Simulation summary

Within r2SCAN meta-GGA, AgHf2 (I4/mmm) is found to have a volume of 20.3 Å³ per atom. Within GGA-PBEsol, Co3GeRuSi3 (R3) (+1.5% biaxial strain in (0001), no Poisson relaxation) (remark: doubtful) is found to have an energy relative to the unstrained cell of 7.811 meV/atom and a mean in-plane stress, positive in tension of 6.773 GPa. In the lab, MgF2 (P42/mnm) shows a volume of 10.73 Å³/atom (diffraction). Within PET-MAD-S 1.6+D3(BJ) (machine-learned potential), fluorite MgF2 (Fm-3m) is found to have a volume of 9.8 Å³ per atom. Bi5Eu2Pd4 (P21/m) was studied in PBE+U, where its net magnetic moment equals 1.29 μB per atom. SbSe5Ta (Pm) (at p = 12 GPa) was studied in GGA-PBE, where its calculated band gap equals 0.00 eV. As3Mo4P2W (Cm) (under biaxial strain of +1% in the (010) plane) was studied in GGA-PBE, where its density of states within about 0.2 eV of the Fermi level equals 0.459 states/eV per atom, its energy relative to the unstrained cell equals 3.619 meV/atom and its mean in-plane stress, positive in tension equals 3.887 GPa. Ag5CuIn2 (Pmm2) was studied in SevenNet-0 (machine-learned potential), where its volume equals 18.2 Å³ per atom. Within GGA-PBE, NbVW2 (C2/m) is found to have a shear modulus (Hill average) of 72.19 GPa, a Young's modulus (Hill average) of 196.6 GPa, a highest zone-centre vibration of the computed cell of 276.4 cm⁻¹, an energy relative to the P2/m order with 50% unlike pairs of -2.780 meV/atom, a Poisson's ratio (Hill average) of 0.362 and a longitudinal speed of sound in a polycrystal of 4.993 km/s.